Computed values

Compound; Symmetry; System; Method; Result; experimental value
VGa; I4₁/amd, tetragonal; -; r²SCAN; average volume per atom 13.8 A^3/atom; -
Hf₂VO₅; Cmcm, orthorhombic; -; PBE; "largest atomic magnetic moment 2.05 μ_B; μ_0M 0.00 T; min(E_non-FM) − E_FM -3 meV per magnetic atom"; -
manganese(III) arsenate; I4₁md, tetragonal; -; r²SCAN; average volume per atom 9.8 A^3/atom; MnAsO4 (P21/c): volume 11.89 Å³/atom (293 K, diffraction)
PbYCl₅; Pna2₁, orthorhombic; -; r2SCAN+rVV10; formation energy -2.15 eV/atom; -
LiOH·H₂O; C2/m, monoclinic; -; r²SCAN; "mass per unit volume 1.55 g/cm^3; energy above the convex hull of competing phases -18 meV/atom"; density 1.51 g/cm³ (293 K)
Lu₂CdO₄; Fd3̄m, cubic; -; HSE06; "calculated min. direct gap 3.81 eV; mass per unit volume 8.47 g/cm^3"; -
cerium disilicide; I4₁/amd, tetragonal; -; r²SCAN; formation energy -0.68 eV/atom; formation enthalpy -218 kJ/mol (298 K)
palladium chloride; P2₁/c, monoclinic; -; r2SCAN+rVV10; formation energy -0.69 eV/atom; PdCl2 (phase not stated): formation enthalpy -45.4 kcal/mol (298 K)
β-hafnium nitride bromide; -; -; HSEsol; calculated energy gap 2.83 eV; -
beta-PtI2; P21/c; no spin; r2SCAN+rVV10; "mass per unit volume 7.68 g/cm^3; E_coh per atom 3.18 eV/atom"; "PtI2 (P21/c): density 7.65 g/cm³; PtI2 (phase not stated): cohesive energy 2.87 eV per atom (heats of formation)"
CaFe₄O₆; Cmcm, orthorhombic; -; r2SCAN+U; calculated min. direct gap 0.83 eV; -
Cs₃Y₇Se₁₂; Pnnm, orthorhombic; -; HSE06; calculated min. direct gap 2.27 eV; -